{"compound": "Cr₃GaC₂", "space_group": "P6₃/mmc, no. 194", "system": "+0.5% [112̄0] uniaxial strain", "method": "PBEsol", "near-Fermi-level density of states (DOS, window half-width ≈ 0.4 eV) [states/eV per atom]": 0.983, "spin polarization P close to the Fermi level [%]": 6.89, "largest on-site spin moment [μ_B]": 0.676, "energy difference ΔE with respect to the unstrained lattice [meV per atom]": 0.206, "tension-positive uniaxial stress [GPa]": 1.323}
{"compound": "Pb₂Zn₂SeTe₃", "space_group": "P4̄m2, no. 115", "system": "in the unit cell of Cd₂Zn₂SeTe₃", "method": "GW (G₀W₀@HSE06)", "lowest photon energy hν with α ≥ 10 μm⁻¹ [eV]": 2.151, "reflectance (589 nm) [%]": 34.44, "real part of the complex refractive index at 589 nm": 3.799, "extinction coefficient k at 589 nm": 0.385, "real part of the complex refractive index at 193 nm": 1.641, "extinction coefficient k at 193 nm": 2.534}
{"compound": "Ga₄S₄SeTe", "space_group": "C2/m, no. 12", "method": "PBEsol", "a-axis lattice constant [angstrom]": 10.19, "unit cell dimension b [angstrom]": 4.230, "unit-cell parameter c [angstrom]": 10.20, "crystal density [g/cm3]": 5.326, "avg. NN distance rNN [angstrom]": 2.553, "conventional unit-cell parameter β [degrees]": 119.5}
{"compound": "Ti₃Mo", "space_group": "Imma, no. 74", "method": "PBEsol", "energy relative to the Immm phase [meV per atom]": 62.08}
{"compound": "AgZn2GaS2Se2", "space_group": "Cm", "method": "SevenNet-0+D3(BJ) (machine-learned potential)", "isotropic shear modulus μ (Hill approximation) [GPa]": 16.90, "aggregate Young's modulus Y (VRH) [GPa]": 46.50, "VRH Poisson's ratio": 0.376, "polycrystalline P-wave velocity [km s⁻¹]": 4.125, "transverse elastic wave velocity in the polycrystal [km s⁻¹]": 1.842, "Debye temperature derived from elastic moduli [K]": 220.5}
{"compound": "C₆H₁₁NO₅", "space_group": "P1, no. 1", "system": "under 4 GPa", "experimental value": "C6H11NO5 (P1) at ambient pressure: volume 8.15 Å³/atom (150 K, diffraction)", "method": "PET-OMat-S+D3(BJ) (machine-learned potential)", "atomic volume [A^3/atom]": 7.1}
{"compound": "bromosilane", "space_group": "Cmc2₁, no. 36", "method": "LDA", "electron effective mass [m_e]": 0.52}
{"compound": "Sc₄RhCo₂Hg", "space_group": "R3̄m, no. 166", "system": "(0001) biaxial strain, ε = -1.2%", "method": "HSE12", "calculated VBM–CBM gap [eV]": 0.00}
{"compound": "Cu₂SO₃", "space_group": "P2₁/c, no. 14", "system": "(010) biaxial strain, ε = +1.6%", "method": "r²SCAN", "lowest photon energy hν with α ≥ 10 μm⁻¹ [eV]": 2.673, "reflectance (589 nm) [%]": 19.67, "real part of the complex refractive index at 589 nm": 2.593, "extinction coefficient k at 589 nm": 0.051, "real part of the complex refractive index at 193 nm": 1.846, "extinction coefficient k at 193 nm": 0.809}
{"compound": "In₄AlPSb₄", "space_group": "Imm2, no. 44", "method": "PBEsol", "atomic volume [A^3/atom]": 31.3}
{"compound": "C18Br6", "space_group": "Fdd2", "system": "at 1.5 GPa", "method": "evGW@r²SCAN", "calculated VBM–CBM gap [eV]": 2.77}
{"compound": "GdScSi", "space_group": "I4/mmm", "method": "PBEsol", "near-Fermi-level density of states (DOS, window half-width ≈ 0.2 eV) [states/eV per atom]": 0.836, "spin polarization P close to the Fermi level [%]": 14.60, "largest on-site spin moment [μ_B]": 6.992}
{"compound": "C₆FCl₂N₃O₆", "space_group": "C2, no. 5", "system": "under 1.5 GPa", "method": "HSE06+D3", "remark": "doubtful", "direction-averaged hole mass mh (harmonic mean) [m_e]": 4.158}
{"compound": "Mo2AuSe4", "space_group": "Fd-3m", "method": "PET-OMat-S (machine-learned potential)", "remark": "not the ground state", "heat of formation [eV/atom]": -0.15}
{"compound": "Ba₂CaOsO₆", "space_group": "I4/m, no. 87", "method": "PBEsol", "remark": "not the ground state", "magnetic moment per atom [μB/atom]": 0.17}
{"compound": "Ca2Rh3Zn", "space_group": "R-3m", "method": "PBEsol", "near-Fermi-level density of states (DOS, window half-width ≈ 0.2 eV) [states/eV per atom]": 0.898}
{"compound": "MgPb₃Sn₂Se₆", "space_group": "P3m1, no. 156", "system": "-2% [112̄0] uniaxial strain", "method": "PBEsol", "atomic volume [A^3/atom]": 26.2}
{"compound": "BaZrPd₂Sb₂", "space_group": "P3̄m1, no. 164", "system": "+3% biaxial strain parallel to (0001), zero out-of-plane strain", "method": "MS-PBEl", "near-Fermi-level density of states (DOS, window half-width ≈ 0.2 eV) [states/eV per atom]": 0.547, "energy difference ΔE with respect to the unstrained lattice [meV per atom]": 27.03, "mean in-plane stress (negative in compression) [GPa]": 5.420}
{"compound": "NpSn₃", "space_group": "Pm3̄m, no. 221", "system": "(001) biaxial strain, ε = +4.5%", "experimental value": "unstrained NpSn3 (Pm-3m): volume 24.77 Å³/atom (diffraction)", "method": "PBEsol", "atomic volume [A^3/atom]": 24.8}
{"compound": "Ruddlesden–Popper K₂SrTa₂O₇", "system": "-3% [110] uniaxial strain", "method": "r²SCAN", "direction-averaged hole mass mh (harmonic mean) [m_e]": 2.011, "energy difference ΔE with respect to the unstrained lattice [meV per atom]": 9.141, "tension-positive uniaxial stress [GPa]": -6.800}
{"compound": "CaNb2S6", "space_group": "C2/m", "system": "-3% uniaxial strain along [100], other dimensions held", "method": "TASK", "calculated VBM–CBM gap [eV]": 1.30}
{"compound": "Ni2Ge", "space_group": "P4/nmm", "method": "PET-OMat-S (machine-learned potential)", "atomic volume [A^3/atom]": 12.4}
{"compound": "Zr₄N₄BrClI₂", "space_group": "Ama2, no. 40", "method": "PET-OMat-S+D3(BJ) (machine-learned potential)", "B0 [GPa]": 37}
{"compound": "H₄NiNBr₃", "space_group": "P6₃, no. 173", "method": "PET-OMat-S (machine-learned potential)", "heat of formation [eV/atom]": -0.59}
{"compound": "Ag₂IrBr₆", "space_group": "Fm3̄m, no. 225", "system": "in the unit cell of K₂IrBr₆", "method": "HSE06", "near-Fermi-level density of states (DOS, window half-width ≈ 0.2 eV) [states/eV per atom]": 0.766}
{"compound": "Ti₂Ag", "space_group": "Cmcm, no. 63", "method": "HSE06", "remark": "doubtful: it includes the strain energy of another functional's geometry", "energy relative to the ordered I4/mmm structure [meV per atom]": 140.8}
{"compound": "Na2InBiCl6", "space_group": "R3", "method": "LDA", "direction-averaged hole mass mh (harmonic mean) [m_e]": 2.422}
{"compound": "SiC₂N₄", "space_group": "Pn3̄m, no. 224", "system": "(001) biaxial strain, ε = +3%", "method": "PBEsol+D3(BJ)", "energy difference ΔE with respect to the unstrained lattice [meV per atom]": -1.172, "mean in-plane stress (negative in compression) [GPa]": -0.385}
{"compound": "Sc4C2SbAs", "space_group": "P-6m2", "system": "+1% biaxial strain in the (11-20) plane", "method": "PBEsol", "atomic volume [A^3/atom]": 16.9}
{"compound": "ordered Hf₀.₆₂₅Zr₀.₃₇₅N", "space_group": "P2/m, no. 10", "method": "r²SCAN", "a-axis lattice constant [angstrom]": 5.574, "unit cell dimension b [angstrom]": 3.206, "unit-cell parameter c [angstrom]": 10.65, "crystal density [g/cm3]": 11.33, "avg. NN distance rNN [angstrom]": 2.248, "conventional unit-cell parameter β [degrees]": 100.2}
{"compound": "Pd₅Ni₂Sb", "space_group": "I4/mmm, no. 139", "method": "PET-OMat-S (machine-learned potential)", "lowest zone-centre optic mode frequency (negative when imaginary) [cm^-1]": 90.27}
{"compound": "CaCdTi₄O₈", "space_group": "Amm2, no. 38", "method": "PBEsol", "atomic volume [A^3/atom]": 10.5}